Calculated properties

* Hf3Nb2Ga4 (P63/mcm): r2SCAN atomic volume 17.7 A^3/atom
* PbNiZr half-Heusler: PBE atomic volume 20.3 A^3/atom
* Ni$_5$Fe (R32): r2SCAN atomic volume 10.7 A^3/atom
* GaNi$_4$As (Pmn2$_1$): r2SCAN atomic volume 11.6 A^3/atom
* NbB$_4$N$_4$ (P3m1): PBE atomic volume 7.3 A^3/atom
* CuUSb$_2$ (P2$_1$/m): r2SCAN atomic volume 23.4 A^3/atom
* Fe$_4$Cu$_3$LiO$_{12}$ (Im$\bar{3}$): r2SCAN+U atomic volume 9.7 A^3/atom
* CoNaN (Cmcm): r2SCAN atomic volume 18.1 A^3/atom
* Sr2MnInO5 (Ima2): r2SCAN atomic volume 13.8 A^3/atom
* Er$_4$Ba$_3$O$_9$ (R3): HSE06 atomic volume 16.5 A^3/atom [experimental value: volume 16.76 Å³/atom (diffraction)]
* Mn$_3$Sr$_7$F$_{20}$ (R$\bar{3}$m): r2SCAN+U atomic volume 14.8 A^3/atom
* elpasolite TlNaCs$_2$F$_6$ (Fm$\bar{3}$m): PBE atomic volume 19.4 A^3/atom
* Bi$_3$TlMg$_4$ (P4/mmm): r2SCAN atomic volume 31.2 A^3/atom
* FeKRb$_2$F$_6$ (P2$_1$/c): PBEsol atomic volume 17.3 A^3/atom [experimental value: FeKRb2F6 (Fm-3m): volume 17.44 Å³/atom (293 K, diffraction)]
* Cu$_{14}$Pt$_3$Y$_2$ (R3m): r2SCAN atomic volume 14.0 A^3/atom
* Cr$_4$CoO$_{10}$ (P4$_2$/mnm): r2SCAN+U atomic volume 9.3 A^3/atom
* Yb$_2$SrI$_6$ (P$\bar{6}$2m): r2SCAN+rVV10 atomic volume 35.3 A^3/atom
* Pr₂AlSb₄ (#115): r2SCAN+rVV10 atomic volume 28.7 A^3/atom
* K3Mn2Si2O8 (P2): PBE atomic volume 16.0 A^3/atom
* BaLiP (P6$_3$/mmc): r2SCANh atomic volume 25.6 A^3/atom
* V2O5 (Fdd2): r2SCAN+U atomic volume 18.2 A^3/atom [experimental value: V2O5 (Pmmn): volume 12.80 Å³/atom (292 K, diffraction)]
* arsenolamprite (arsenic): r2SCAN+rVV10 atomic volume 23.5 A^3/atom [experimental value: volume 22.43 Å³/atom (diffraction)]
* cubic carnegieite AlNaSiO$_4$: r2SCAN atomic volume 14.1 A^3/atom [experimental value: volume 14.30 Å³/atom (diffraction)]
* Cs$_2$BrCl (P4/mmm): r2SCAN+rVV10 atomic volume 36.3 A^3/atom
* CrNiRbF$_6$ (Imma): r2SCAN+U atomic volume 14.8 A^3/atom
* UMgRu2 (Fm-3m): PBE atomic volume 17.3 A^3/atom
* RhSc$_2$ (I4/mmm): PBE atomic volume 20.2 A^3/atom
* CsRbO (Pnma): r2SCAN atomic volume 26.1 A^3/atom
* ScY$_3$O$_6$ (R3): r2SCAN atomic volume 13.8 A^3/atom
* TiIn$_2$Br$_6$ (Fm$\bar{3}$m): r2SCAN+rVV10 atomic volume 29.5 A^3/atom
* SnNiMn (F$\bar{4}$3m): r2SCAN atomic volume 17.1 A^3/atom
* OsCrO$_4$ (P2/c): r2SCAN atomic volume 10.2 A^3/atom